First-principles data

* NbNi3 (Pmmn): PBE a 4.254 Å, lattice parameter b 5.117 Å, cell parameter along the c axis 4.555 Å; vs measured: a = 4.26, b = 5.116, c = 4.565 Å (diffraction, on the paper's own axes)
* monticellite (CaMgSiO4) (Pnma): rVV10 a 11.146 Å, lattice parameter b 6.413 Å, cell parameter along the c axis 4.867 Å; vs measured: a = 11.11, b = 6.389, c = 4.828 Å (diffraction, on the paper's own axes)
* α-Rh₂O₃: r2SCAN+D3 a 5.128 Å, cell parameter along the c axis 13.832 Å; vs measured: a = 5.108, c = 13.81 Å (powder)
* BaSn₂S₅ (Pccn): HSEsol a 6.634 Å, lattice parameter b 10.581 Å, cell parameter along the c axis 11.348 Å; vs measured: a = 6.674, b = 10.607, c = 11.394 Å (293 K, diffraction, on the paper's own axes)